Computed values

formula & symmetry & system & functional & volume per atom [A^3/atom] & lab value \\
\hline
Ge$_{2}$N$_{2}$O & Imm2 & (100) biaxial strain, ε = -1% & r2SCAN+rVV10 & 13.3 & unstrained Ge2N2O (Cmc21): volume = 13.68 Å³/atom (diffraction) \\